DFT results

rhombohedral AuCrS₂(011̄2) surface (R3̄m) | r²SCAN+rVV10 | IP 5.69 eV
pyrochlore Ca₂Nb₂O₇ | r²SCAN | average volume per atom 12.9 Å3/atom; vs measured: volume = 12.56 Å³/atom (diffraction)
trigonal Y₂In₄O₉ (P3̄c1) | r²SCAN | formation energy per atom -2.49 eV atom⁻¹
CrB2O6 (P21) | r²SCAN+rVV10 | average volume per atom 10.8 Å3/atom
orthorhombic CoHPO₃·H₂O (Pnma) | r²SCAN+U+rVV10 | net magnetic moment μ 0.00 μ_B/atom
monoclinic Mg₅Ag₉ (Cm) | r²SCAN | net magnetic moment μ 0.00 μ_B/atom
orthorhombic MnCo₆Al₅ (Cmmm) | r²SCAN | density 6.58 g cm⁻³ | energy above the convex hull of competing phases 16 meV atom⁻¹ | cohesive energy (E_coh) 4.59 eV atom⁻¹ | D(EF) 0.37 per eV per atom
2H-WTe2 (P63/mmc) | r²SCAN+rVV10 | net magnetic moment μ 0.00 μ_B/atom
hexagonal NaNi₂SbAs₂ (P6₃/mmc) | r²SCAN | density 6.18 g cm⁻³ | energy above the convex hull of competing phases 62 meV atom⁻¹ | cohesive energy (E_coh) 3.41 eV atom⁻¹ | D(EF) 0.42 per eV per atom
monoclinic SrSi₃O₇ (P2₁) | HSE06 | net magnetic moment μ 0.00 μ_B/atom
MnRh2O4 (Fd-3m) | r²SCAN+U | bulk modulus K 189 GPa
orthorhombic Ni₅Ta₁₁O₃₂ (Cmmm) | r²SCAN | density 8.55 g cm⁻³ | energy above the convex hull of competing phases 19 meV atom⁻¹ | cohesive energy (E_coh) 6.91 eV atom⁻¹ | D(EF) 0.12 per eV per atom
rhombohedral Li₂CaSn₂Te₄ (R3̄m) | r²SCAN | bulk modulus K 37 GPa
ScNbN2 (P63/mmc) | r²SCAN | formation energy per atom -1.87 eV atom⁻¹
pyrite FeS₂ (Pa3̄) | r²SCAN | bulk modulus K 155 GPa; vs measured: bulk modulus = 147.4 GPa (pyrite, isotropic polycrystalline average)
KSrCaYTe4 (P2/m), Te vacancy | the study of a defect (r²SCAN+rVV10, against HSE06's band edges) | defect formation energy at mid-gap under the most favorable growth conditions 0.44 eV
MgInO(BO3) (Pnma) | r²SCAN | density 4.77 g cm⁻³ | energy above the convex hull of competing phases 7 meV atom⁻¹ | cohesive energy (E_coh) 5.57 eV atom⁻¹
monoclinic In₂O(NH)(OH)Cl (P2₁) | HSE06+D3 | net magnetic moment μ 0.00 μ_B/atom
monoclinic Bi₂Cr₃O₁₂ (C2/c) | HSE06 | calculated VBM–CBM gap 2.36 eV
Cd9Te7Se2 (P-4m2) | r²SCAN+rVV10 | average volume per atom 33.2 Å3/atom
orthorhombic GeMoO₄ (Cmmm) | r²SCAN+U | largest local moment 1.07 μB | energy of the lowest non-ferromagnetic order relative to the ferromagnetic state -149 meV per magnetic atom
monoclinic MgAl₂SiN₄ (P2₁) | HSE06 | calculated minimum direct band gap 5.52 eV
tetragonal Ba₃ScRuAsO₄(001) surface (P4/nmm) | GGA-PBEsol | WF 1.24 eV
hexagonal NiMo₄S₈ (P6₃mc) | HSE06 | calculated minimum direct band gap 1.45 eV | calculated electronic band gap Eg with SOC included 0.59 eV